Simulation summary

Q: What does rev-vdW-DF2 give for Ga2O3 (space group Pnma) (+1.5% uniaxial strain along [100])?
A: The mean electron effective mass is 0.24 electron masses.
Experiment gives Ga2O3 (β, C2/m) an electron mass of 0.284 m_e (single crystal, 300 K, isotropic, no detectable anisotropy, n-type, optical Hall effect).

Task: estimate the r2SCAN meta-GGA result for CrPt$_{3}$ (space group P6$_{3}$/mmc) (remark: doubtful).
Answer: formation energy -0.3 eV per atom

Task: estimate the HSE06+BSE result for Tl3SbF6 (space group R3).
Answer: binding energy of the lowest direct exciton 0.773 eV, energy of the lowest bright exciton 3.933 eV and refractive index at 589 nm with excitons 2.117

Q: What does DFT (PBEsol) give for Co$_{4}$AgRu$_{5}$ (space group P4/mmm)?
A: The elastic constant C13 is 205.2 GPa, the elastic constant C33 is 367.0 GPa, the elastic constant C44 is 163.2 GPa, the largest spin moment on one atom is 0.787 μB, the Poisson's ratio (Hill average) is 0.288 and the longitudinal speed of sound in a polycrystal is 6.226 km/s.

Task: estimate the r2SCAN meta-GGA result for Ir$_{2}$AgCuAl$_{6}$ (space group P3m1).
Answer: volume 16 Å³ per atom

Q: What does r2SCAN meta-GGA give for Cs$_{2}$Sn$_{2}$STe$_{2}$ (space group C2/m)?
A: The mean distance from the Sn site to its first shell of neighbours is 2.565 Å.

Task: estimate the HSE06 hybrid DFT result for MgZn$_{6}$S$_{6}$Se (space group R3m) (at 0.5 GPa).
Answer: calculated band gap 2.8 eV

Q: What does r2SCAN+D3(BJ) give for Ga2Te3 (space group Fmm2)?
A: The formation energy is -0.2 eV per atom.
In the lab, Ga2Te3 (α, F-43m) shows a formation enthalpy of -239 kJ/mol.

Task: estimate the DFT (PBEsol) result for CsK$_{2}$MnSe$_{4}$ (space group I-42m) (↑↑↓ spin order).
Answer: largest spin moment on one atom 1.890 μB and energy relative to the parallel start -3.616 meV per Mn atom

Q: What does SCAN+rVV10 give for TmMn$_{2}$Ge$_{2}$ (space group I4/mmm)?
A: The density of states within about 0.2 eV of the Fermi level is 0.842 states/eV per atom, the spin polarisation near the Fermi level is -66.51 % and the largest spin moment on one atom is 2.515 μB.
Experimentally, it has an ordered moment of 6.63 μB (polycrystal, for Tm, 2 K, neutron powder diffraction).

Q: What does DFT (PBEsol) give for Be$_{2}$CuGaTe$_{4}$ (space group I-42m)?
A: The elastic Debye temperature is 273.7 K.

Task: estimate the EV93 result for AlB2N2P (space group P3m1) (at 2 GPa).
Answer: calculated smallest direct gap 1.015 eV

Task: estimate the r2SCAN meta-GGA result for NbPd$_{2}$ (space group Immm).
Answer: density of states within about 0.2 eV of the Fermi level 0.592 states/eV per atom and mean Fermi velocity 5.686 10⁵ m/s

Q: What does rev-vdW-DF2 give for ZrNbSe2Te2 (space group P3m1)?
A: The density of states within about 0.2 eV of the Fermi level is 0.591 states/eV per atom.

Q: What does DFT-LDA give for BaAgNiAl$_{5}$ (space group C2/m) (uniaxial strain ε = +1.5% along [010])?
A: The density of states within about 0.4 eV of the Fermi level is 0.327 states/eV per atom.

Task: estimate the OFR2 result for Sc$_{4}$FeAl$_{3}$ (space group P4/mmm) (ε$_{biax}$ = +2.4% in the (001) plane, all other strains zero) (remark: doubtful).
Answer: energy relative to the unstrained cell 12.39 meV/atom

Task: estimate the HSE06@PBE result for ordered W$_{0.75}$Mo$_{0.25}$O$_{3}$ (space group Pmm2) (+0.5% equibiaxial strain in (010)).
Answer: calculated band gap 2.0 eV

Q: What does r2SCAN meta-GGA give for Nb$_{5}$W$_{4}$ (space group I4/mmm) (-0.5% equibiaxial strain in (001))?
A: The lattice constant a is 9.681 Å, the lattice constant c is 3.240 Å, the density is 13.12 g/cm³, the mean distance to the nearest neighbour is 2.769 Å, the shortest distance from Nb to its first shell of neighbours is 2.772 Å and the longest distance from Nb to its first shell of neighbours is 3.321 Å.

Q: What does r2SCAN meta-GGA give for BeCdSi$_{2}$As$_{4}$ (space group I-4)?
A: The volume is 21 Å³ per atom.

Q: What does MACE-MPA-0 (machine-learned potential) give for Ba$_{2}$SnGeO$_{6}$ (space group P4/mmm) (+1.2% equibiaxial strain in (001))?
A: The volume is 14 Å³ per atom.

Task: estimate the DFT (PBEsol) result for ordered Sc$_{0.2}$Al$_{0.8}$N (space group Immm).
Answer: formation energy -1.5 eV per atom

Q: What does DFT (PBEsol) give for AgAl4PtSc2 (space group Amm2, orthorhombic)?
A: The density of states within about 0.2 eV of the Fermi level is 0.301 states/eV per atom.

Task: estimate the DFT (PBEsol) result for CoRhAl$_{5}$ (space group R3m).
Answer: net magnetic moment 0.1 μB per atom

Task: estimate the PET-OMat-S (machine-learned potential) result for SrRu$_{2}$Ga$_{5}$ (space group Immm).
Answer: shear modulus (Hill average) 23.79 GPa, Young's modulus (Hill average) 63.12 GPa, Poisson's ratio (Hill average) 0.327, longitudinal speed of sound in a polycrystal 3.667 km/s, transverse speed of sound in a polycrystal 1.859 km/s and elastic Debye temperature 231.5 K

Q: What does HSE06+D3(BJ) give for CuBi (space group Pmma) (+2% equibiaxial strain in (001))?
A: The calculated band gap is 0.0 eV.
In experiments on unstrained CuBi (NiAs type, P63/mmc), the band gap is 0 eV (a metal, no gap).

Task: estimate the WC result for ScPtCo$_{2}$ (space group P4/mmm) (parallel spin configuration).
Answer: density of states within about 0.4 eV of the Fermi level 1.170 states/eV per atom, spin polarisation near the Fermi level -63.92 % and largest spin moment on one atom 1.363 μB

Q: What does HISS give for CdHgSi$_{2}$P$_{4}$ (space group I-4)?
A: The calculated band gap is 2.3 eV.

Q: What does PET-OMat-S (machine-learned potential) give for RuRhAl$_{4}$ (space group Cmmm)?
A: The formation energy is -0.7 eV per atom.

Task: estimate the HISS result for a sheet of WMoS3Se (-2% uniaxial strain in its plane, at right angles to a shortest lattice vector).
Answer: calculated band gap 2.3 eV

Task: estimate the DFT (PBEsol) result for La$_{4}$CoBiSb (space group Amm2) (uniaxial strain ε = +3% along [100]).
Answer: density of states within about 0.2 eV of the Fermi level 0.752 states/eV per atom, energy relative to the unstrained cell 7.648 meV/atom and uniaxial stress, positive in tension 2.703 GPa

Q: What does v2-sregTM give for ordered Nb$_{0.8}$Ta$_{0.2}$W (space group P4/mmm)?
A: The density of states within about 0.2 eV of the Fermi level is 0.692 states/eV per atom.

Task: estimate the DFT-LDA result for Xe (space group Fm-3m).
Answer: shear modulus (Hill average) 3.43 GPa, Young's modulus (Hill average) 8.81 GPa, elastic constant C11 9.55 GPa, elastic constant C12 5.38 GPa and elastic constant C44 4.80 GPa